[PBE+D3(BJ)] MoPBr [P-6m2], under an applied pressure of 6 GPa: dilatation ΔV/V = -6.585 %
[PET-OMat-S (machine-learned potential)] hexagonal Mg2Ni [P6222], +2.4% biaxial strain in the (11-20) plane, other dimensions held: strain energy Es = 8.819 meV atom⁻¹, mean in-plane stress σ∥ (positive = tensile) = 3.284 GPa
[PBEsol] Pt3Cd4 [C2/m], (001)-plane biaxial strain: -1.5% (remark: doubtful: it includes the strain energy of another functional's geometry): strain energy Es = -4.266 meV atom⁻¹
[PET-MAD-S 1.6+D3(BJ) (machine-learned potential)] monoclinic indium monoselenide: lowest zone-centre optic mode frequency (negative when imaginary) = 57.18 cm⁻¹
[TPSS] ordered Ta0.4Nb0.6As [C2/m] (remark: doubtful: it includes the strain energy of another functional's geometry): ΔHf = -0.26 eV per atom
[GW (G0W0@LDA)] Mg3PSb [P3m1], under an applied pressure of 4 GPa: computed bandgap energy = 1.10 eV
[LDA] BiScS3, 2D sheet: conduction band minimum below the vacuum level = 4.67 eV
[PBE+D3(BJ)] ordered InTe0.5Se0.25S0.25 [P3m1], (0001)-plane biaxial strain: -4.5%: strain along the (0001) plane normal = 2.791 %
[rSCAN] Zn2CdTe3 [Cmc2_1] (remark: doubtful: it includes the strain energy of another functional's geometry): ΔHf = -0.56 eV per atom
[LAK] MgCrO4 [I41/amd] (remark: doubtful: it includes the strain energy of another functional's geometry): ΔHf = -2.17 eV per atom [experiment: MgCrO4 (phase not stated): formation enthalpy -321.1 kcal/mol (298 K)]
[PET-OMAD-S+D3(BJ) (machine-learned potential)] Hf3S5Se [P3m1] (remark: without LO-TO splitting): ω_max(Γ) = 334 cm⁻¹
[HSE06@PBE] fluorite zirconium dioxide, under an applied pressure of 6 GPa: computed lowest direct band-gap energy E_dir = 5.688 eV [experiment: ZrO2 (monoclinic, P21/c) at ambient pressure: smallest direct gap 5.3 eV (electron energy loss spectroscopy)]